First-principles data

[r2SCAN+rVV10] Si2TeS (Pm): density = 3.88 g/cm³, energy above competing phases = 463 meV/atom, cohesive energy = 3.66 eV/atom, states at Fermi level = 0.06 per eV per atom
[DFT (r2SCAN)] inverse perovskite La3InO: energy of formation = -1.60 eV per atom
[DFT (r2SCAN)] Y6BeSe5 (C2/m), (10-1) surface: surface energy = 0.70 J/m²
[hybrid DFT (HSE06)] lithium niobite (LiNbO2): calculated band gap = 2.44 eV
[DFT (r2SCAN)] SmTaN2 (Pnma): width of the clear window above the lowest plasmon = 0.00 eV, width of the hyperbolic range of photon energy = 0.00 eV, chroma C* = 13, lightness L* = 71, redness a* = 9, yellowness b* = 10
[hybrid DFT (HSE06)] Ca4HfO6 (R-3c): lattice thermal conductivity along a at 300 K by the Boltzmann equation in HSE06 = 1.70 W/(m K), lattice thermal conductivity along b at 300 K by the Boltzmann equation in HSE06 = 1.70 W/(m K), lattice thermal conductivity along c at 300 K by the Boltzmann equation in HSE06 = 3.17 W/(m K), free path beyond which half of the heat is carried at 300 K by the Boltzmann equation in HSE06 = 7.3 nm, mean lattice thermal conductivity with one isotope of each element at 300 K by the Boltzmann equation in HSE06 = 2.19 W/(m K), share of the heat-carrying phonons' scattering that is by four-phonon collisions at 300 K by the Boltzmann equation in HSE06 = 13.6 %
[r2SCAN+rVV10] GaGeS3 (P-31m): volume = 20.6 Å³ per atom
[DFT (r2SCAN)] MgCdZn2Se4 (I-42m): calculated band gap = 1.90 eV
[hybrid DFT (HSE06)] SrCl2·6H2O (P321): calculated least direct gap = 6.51 eV
[r2SCAN+rVV10] KBaAg2Te4(107) surface (I4mm): surface energy = 0.45 J/m²
[DFT (r2SCAN)] plumbic oxide (Pnma): volume = 13.3 Å³ per atom [measured: PbO2 (P42/mnm): volume 13.88 Å³/atom (diffraction)]
[DFT (r2SCAN)] Cu2Sb-type manganese aluminum germanide (P4/nmm): density = 5.76 g/cm³, energy above competing phases = 20 meV/atom, cohesive energy = 3.76 eV/atom, states at Fermi level = 0.31 per eV per atom [measured: density 5.65 g/cm³ (tetragonal)]
[DFT (r2SCAN)] Th3Ni3Sn4 (I-43d): density = 9.94 g/cm³, energy above competing phases = 20 meV/atom, cohesive energy = 5.12 eV/atom, states at Fermi level = 1.08 per eV per atom
[r2SCAN+U+rVV10] HoCrTeO6 (P-31c): volume = 12.0 Å³ per atom
[r2SCAN+rVV10] In2GeTe (I-42d): volume = 32.2 Å³ per atom
[Meep, on r2SCAN] NdCd12 (I4/mmm): wire-grid extinction ratio at 193 nm = -1.1 dB, wire-grid transmittance at 193 nm = 26 %
[hybrid DFT (HSE06)] InSb2Se3 (C2/m): net moment = 0.00 μB per atom
[hybrid DFT (HSE06)] Sc4In2O (I4/mmm): volume = 20.5 Å³ per atom
[hybrid DFT (HSE06)] LiNdO2 (P2_1/c) (remark: 4f levels left out): calculated least direct gap = 5.37 eV, calculated band gap with spin-orbit coupling = 5.03 eV
[r2SCAN+rVV10] Hg3In4S(201) surface (Cmmm): surface energy = 0.46 J/m²
[Boltzmann equation in the hybrid HSE06] BeGeN2 (Pna2_1): share of the lattice thermal conductivity that is tunnelling between modes at 300 K by the Boltzmann equation in HSE06 = 0.20 %, ratio of the lattice thermal conductivity in HSE06 at 300 K in the best direction to that in the worst = 1.06, lattice thermal conductivity in HSE06 at 300 K in the worst direction = 68.43 W/(m K), mean width of the phonons, as a share of their frequency, in HSE06 at 300 K = 0.2 %, mean lattice thermal conductivity at 300 K by the Boltzmann equation in HSE06 = 70.87 W/(m K)
[r2SCAN+rVV10] TmAgTe2(10-12) surface (P-3m1): surface energy = 0.55 J/m²
[DFT (r2SCAN)] LiTi3O6 (C2/m), (20-3) surface: surface energy = 0.78 J/m²
[DFT (r2SCAN)] Pd4GaSn (Pmn2_1): bulk modulus = 152 GPa
[r2SCAN+rVV10] NbRuSb half-Heusler: density = 9.04 g/cm³, energy above competing phases = -201 meV/atom, cohesive energy = 5.94 eV/atom
[scattering in proportion to the density of states in r2SCAN with spin-orbit coupling] CsZnTiOF5 (Imma), temperature: 600, doping: 21: Seebeck coefficient with 10²¹ electrons per cm³ at 600 K, with scattering in proportion to the density of states = -199 μV/K, Seebeck coefficient with 10²¹ holes per cm³ at 600 K, with scattering in proportion to the density of states = 137 μV/K
[DFT (r2SCAN)] CaRhIn (Pnma): bulk modulus = 78 GPa
[DFT (r2SCAN)] SrNi2Si2N (I4/mmm): product of λ and the phonons' mean square energy = 266 meV², logarithmic mean energy of the phonons that couple in r2SCAN, with any correction for spin-orbit coupling = 22.9 meV
[DFT (r2SCAN)] scandium oxysulphide (P-3m1) (remark: without LO-TO splitting): top optical phonon = 522 cm⁻¹
[Meep, on r2SCAN] AuHg (P6_3/mmc): wire-grid extinction ratio at 248 nm = 14.5 dB, wire-grid transmittance at 248 nm = 39 %
[DFT (r2SCAN)] 2H-stannic sulfide (P-3m1): electronic permittivity by r2SCAN = 7.11 [measured: electronic permittivity 7.6 (in the basal plane)]
[hybrid DFT (HSE06)] CaZn2N2 (P-3m1): energy of formation = -0.40 eV per atom